Calculated properties

| formula | space group | system | method | remark | result | experiment |
|---|---|---|---|---|---|---|
| Sn2GeSiO8 | Pmmm | - | HSE06@PBE | - | calculated electronic band gap 2.9 eV | - |
| Ba2VRuO6 | P4/mmm | +1.2% shear deformation between [100] and [001] | LDA | doubtful | total magnetic moment per atom 0.1 Bohr magnetons per atom | - |
| TiNiGe2Si2 | C2 | at 5 GPa | r2SCAN | - | volume per atom 14 Å^3/atom | - |
| TaZrV2Si4 | Pmm2 | - | r2SCAN | - | volume per atom 15 Å^3/atom | - |
| In2GaPAs2 | Imm2 | (100) biaxial strain, ε = +1% | MACE-MPA-0 (machine-learned potential) | - | volume per atom 27 Å^3/atom | - |
| PdNi7 | Pmmm | (001) biaxial strain, ε = -0.75% | PBE | - | total magnetic moment per atom 0.6 Bohr magnetons per atom | - |
| Sn3Sb2 | Pn-3m | - | r2SCAN | doubtful: the k-mesh, or the interpolation on it, may be too coarse | DOS within ~0.2 eV of E_F 0.330 states/eV per atom | - |
| ordered W0.5Mo0.5O3 | P4mm | (001) biaxial strain, ε = -1% | PBE | - | length of lattice vector a 5.278 Å; unit-cell parameter c 4.127 Å; density 5.428 g/cm3; average nearest-neighbor distance 1.812 Å; shortest O–neighbor distance in the first coordination shell 1.710 Å; longest O bond length in the first coordination shell 1.901 Å | - |
| GeSiN2O | P2_1 | - | HSE06@PBE | - | calculated electronic band gap 5.4 eV | - |
| GaAlO3 | R3c | at 5 GPa | PBEsol | - | length of lattice vector a 4.857 Å; unit-cell parameter c 13.09 Å; density 5.391 g/cm3; average nearest-neighbor distance 1.871 Å; shortest Ga–neighbor distance in the first coordination shell 1.903 Å; longest Ga bond length in the first coordination shell 2.078 Å | - |
| Ba2TiSnO6 | P4/mmm | (001) biaxial strain, ε = -1% | PBEsol | - | out-of-plane strain normal to (001) 0.681 % | - |
| ferroelectric LN | - | - | PBE | - | volume per atom 11 Å^3/atom | volume 10.61 Å³/atom (293 K, diffraction) |
| Si7C4Ge3 | R3m | - | PBEsol | - | DOS within ~0.4 eV of E_F 0.221 states/eV per atom | - |
| Li2AuGa | F-43m | - | PET-OMAD-S (machine-learned potential) | - | volume per atom 14 Å^3/atom | volume 14.81 Å³/atom (diffraction) |
| InS | C2/m | - | SCAN | - | calculated lowest direct bandgap 1.789 eV | InS (Pnnm): smallest direct gap 2.44 eV (single crystal, 300 K, optical measurements) |
| AlBNP | R3m | - | PBE+D3(BJ) | - | calculated electronic band gap 0.8 eV | - |